When CsRbAg2F6 in I422 is calculated with DFT-LDA (remark: doubtful), the volume is 15.7 Å³/atom. When Cs2AgGaCl6 in P4/mmm is calculated with DFT (PBEsol), the formation energy is -1.37 eV/atom. When MgZnO2 in R-3m is calculated with WC, the hole mass (harmonic mean over directions) is 1.088 m_e. We ran RPBE+D3 on Bi5AsSe3Te3 in P3m1 (remark: doubtful: it includes the strain energy of another functional's geometry) and found that its formation energy is -0.19 eV/atom. When Ru (+3% biaxial strain in the (10-10) plane, other dimensions held) is calculated with DFT (PBE), the lowest optical phonon at the zone centre (negative if imaginary) is 165.0 cm⁻¹. When InTe in C2/m is calculated with PET-OMAD-S+D3(BJ) (machine-learned potential) (remark: doubtful: it relaxed to a cell whose proportions differ from the given one's by over 8%), the volume is 27.7 Å³/atom. When InTe (Fm-3m) is measured, the volume is 29.22 Å³/atom (diffraction). We ran DFT (PBE) on Ga3As2Sb in Imm2 (+0.75% biaxial strain in the (001) plane) (remark: doubtful: the gap is so narrow that the bands may be crossed or inverted) and found that its theoretical band gap is 0.13 eV. We ran PBE0@PBE on YTaO4 in P-4m2 and found that its theoretical band gap is 5.05 eV. In experiments on YTaO4 (P2/c), the optical gap is 5.1 eV (at an unstated temperature, from absorption and luminescence, on a powder). When RuCoNiSi6 in P3m1 (-0.75% biaxial strain in the (0001) plane) is calculated with MACE-MPA-0 (machine-learned potential), the volume is 13.7 Å³/atom. When Mg2HgZnO4 in P4/mmm is calculated with MACE-MPA-0 (machine-learned potential), the elastic constant C44 is 65.02 GPa, the Poisson's ratio (Hill average) is 0.344, the longitudinal speed of sound in a polycrystal is 5.403 km/s, the transverse speed of sound in a polycrystal is 2.635 km/s and the elastic Debye temperature is 390.2 K. When Hf2ZrNbO8 in P-4m2 (+1.5% uniaxial strain along [110], other dimensions held) is calculated with r2SCAN meta-GGA (remark: doubtful: the average over energy may be far from the value at the Fermi level itself, and can even change the other way), the density of states within about 0.4 eV of the Fermi level is 0.254 states/eV per atom. We ran HSE06@PBE on GaAl5As6 in Pmm2 (+3% biaxial strain in the (001) plane, other dimensions held) and found that its theoretical band gap is 1.60 eV. When kappa-Al2O3 (+1.2% biaxial strain in the (010) plane) is calculated with rigid-ion Morse (force field), the energy relative to the unstrained cell is 3.199 meV/atom and the mean in-plane stress, positive in tension is 4.885 GPa. We ran r2SCAN meta-GGA on In2GaP3 in Imm2 and found that its theoretical band gap is 1.36 eV. We ran SevenNet-l3i5 (machine-learned potential) on W2SO9 in Cmmm and found that its volume is 13.6 Å³/atom. When Al2CO in P-6m2 (at 3 GPa) is calculated with SevenNet-0+D3(BJ) (machine-learned potential), the volume is 10.3 Å³/atom.